First-principles data

Q: What does GFN1-xTB (tight binding) give for SnSi3C4 in Cm?
A: The calculated energy band gap is 2.62 eV.

Q: What does PBEsol+D3(BJ) give for intermetallic SrSn2 in P6/mmm (with the lattice vectors of SrGa2) (remark: doubtful)?
A: The mean Fermi speed is 6.035 10⁵ m/s.

Task: estimate the PET-MAD-S 1.6 (machine-learned potential) result for tantalum vanadium selenide (TaVSe5) in I4mm (under an applied pressure of 1.5 GPa).
Answer: volume per atom 35.6 Å³/atom

Experiment gives AuBr (I41/amd) at ambient pressure a = 6.94, c = 9.252 Å (diffraction).
Q: What does PBE give for AuBr in I41/amd (at 2 GPa) (remark: doubtful)?
A: The c lattice constant is 9.143 Å.

In experiments on ScRu (Pm-3m) at ambient pressure, the volume is 16.43 Å³/atom (diffraction).
Task: estimate the SevenNet-0 (machine-learned potential) result for CsCl-type ScRu (under an applied pressure of 2 GPa).
Answer: volume per atom 16.4 Å³/atom

In experiments on Cs2S (Pnma), the bulk modulus is 6.7 GPa.
Task: estimate the PBE+D3 result for cesium sulfide (Cs2S) in P63/mmc.
Answer: bulk modulus K 17 GPa

Task: estimate the PBEsol result for PtNiGeSi in P4mm.
Answer: a 3.317 Å, c lattice constant 4.959 Å, density 10.79 g/cc and mean nearest-neighbour distance 2.440 Å

Q: What does MACE-MPA-0 (machine-learned potential) give for intermetallic RuIn2 in Fddd?
A: The volume per atom is 18.6 Å³/atom.

Task: estimate the PBE result for Sc5In2N7 in I4/mmm (-1% biaxial strain in the (110) plane).
Answer: out-of-plane strain ε⊥ for the (110) orientation 0.704 %

Q: What does SevenNet-l3i5 (machine-learned potential) give for HfZrGe2O8 in Cm?
A: The G_VRH is 51.84 GPa, the aggregate Young's modulus Y (VRH) is 140.6 GPa, the isotropic Poisson ratio (VRH) is 0.356, the polycrystalline P-wave velocity is 6.355 km s⁻¹, the polycrystalline transverse sound velocity is 3.004 km s⁻¹ and the Debye characteristic temperature from elastic data is 427.1 K.

Q: What does r2SCAN give for lithium manganese nitride (Li2MnN2) in P-3m1 (-1.5% uniaxial strain parallel to [1-100])?
A: The volume per atom is 8.2 Å³/atom.

Q: What does r2SCAN give for intermetallic LuIn3 in Pm-3m (with the lattice vectors of LaIn3) (remark: without LO-TO splitting)?
A: The highest-frequency Γ mode without LO–TO splitting is 107 1/cm.